Calculated properties

corundum-type diindium trioxide (R-3c), (0001) surface, 12.1 Å thick film by LAK => computed band-gap energy 1.98 eV; vs experimental value: bulk In2O3 (corundum (α), R-3c): optical gap = 3.7 eV
SiGeN2O (P21), (100) surface, 9.7 Å thick film by HSE06@PBE => computed band-gap energy 4.14 eV
matlockite-type BaFCl, (100) surface, 10.9 Å thick film by PBE0@PBE => computed band-gap energy 6.78 eV
Zn2SO (P4/mmm) by DFT-HSE06 => computed band-gap energy 0.96 eV; vs experimental value: ZnO0.5S0.5 (alloy): band gap = 2.6 eV (film)
B1 barium monoselenide, (001) surface, 9.9 Å thick film by DFT-PBEsol => computed band-gap energy 1.81 eV; vs experimental value: bulk BaSe (NaCl type, Fm-3m): band gap = 3.42 eV (single crystal, 2 K, indirect, X conduction band to Gamma valence band)
KF (Fm-3m), (110) surface, 5.6 Å film by DFT-PBE => computed band-gap energy 4.50 eV; vs experimental value: bulk KF (Fm-3m): band gap = 10.9 eV
SbAs3Ta4O16 (P2) by DFT-HSE06 (remark: doubtful: the step to a band edge, which was taken from another method's bands, may not hold here) => computed band-gap energy 4.20 eV
BiSbTe3 (P2/m) by PBE+D3 => computed band-gap energy 0.31 eV
columbium, slab cut parallel to the (110) plane, roughly 9 Å in thickness, outermost Nb sites occupied by Ti by DFT-PBEsol => computed band-gap energy 0.00 eV
gallium indium aluminum nitride (GaInAlN3) (C2/m), (100) surface, 22.5 Å thick film by DFT (LDA) => computed band-gap energy 0.16 eV
MgLiP (P-62m) by HSE06@PBE => computed band-gap energy 0.96 eV; vs experimental value: MgLiP (F-43m): band gap = 2.43 eV (optical)
bcc vanadium metal, (311) surface, 6.8 Å thick film by DFT-PBEsol => computed band-gap energy 0.00 eV; vs experimental value: bulk V (Im-3m): band gap = 0 eV (a metal, no gap)
lead tin sulfide (Pb3SnS4) (Cmmm) by DFT-r2SCAN (remark: doubtful: the gap is so narrow that the bands may be crossed or inverted) => computed band-gap energy 0.14 eV
spinel CdAl2S4 (Fd-3m) by DFT-PBE => computed band-gap energy 2.47 eV; vs experimental value: CdAl2S4 (I-4): band gap = 3.82 eV (single crystal, 295 K, transmittance and reflectance)
tungsten monophosphide, slab cut parallel to the (100) plane, roughly 11 Å in thickness, outermost P sites occupied by N by DFT-PBE => computed band-gap energy 0.00 eV
β-Ge3N4 (P63/m) by revPBE+D3(BJ) => computed band-gap energy 2.04 eV
barium manganese antimonide (BaMn2Sb2) (I4/mmm), (101) surface, 4.2 Å thick film by DFT-PBEsol (remark: not the ground state) => computed band-gap energy 0.00 eV; vs experimental value: bulk BaMn2Sb2 (tetragonal ThCr2Si2-type, I4/mmm): band gap = 0.41 eV (four-probe electrical resistivity)
r-boron nitride (R3m), two-dimensional crystal, 2 monolayers by rev-vdW-DF2 => computed band-gap energy 4.47 eV; vs experimental value: BN (R3m): optical gap = 6.15 eV (film, 1 layer, 4 K, deep-UV reflectance contrast)
nickel monogermanide, slab cut parallel to the (001) plane, thickness t ≈ 9 Å by DFT-r2SCAN => computed band-gap energy 0.00 eV
SnPb2Se2Te (Immm) by DFT-r2SCAN (remark: doubtful: so small a gap may close between the k-points) => computed band-gap energy 0.09 eV
Sn2SSe (R-3m), (11-20) surface, 8.4 Å film by DFT-PBEsol => computed band-gap energy 0.89 eV
alpha-divanadium pentoxide by r2SCAN+rVV10 => computed band-gap energy 2.05 eV; vs experimental value: band gap = 2.23 eV
CdSiP2 (R3m), (11-20) surface, 7.8 Å film by PBE+D3(BJ) => computed band-gap energy 0.53 eV; vs experimental value: bulk CdSiP2 (I-42d): band gap = 2.2 eV
SiGe (R-3m) by DFT (LDA) => computed band-gap energy 0.35 eV; vs experimental value: Si0.5Ge0.5 (alloy, amorphous): optical gap = 1.45 eV (film, hydrogenated a-Si,Ge:H, about 50 at.% Ge, glow discharge, Tauc plot)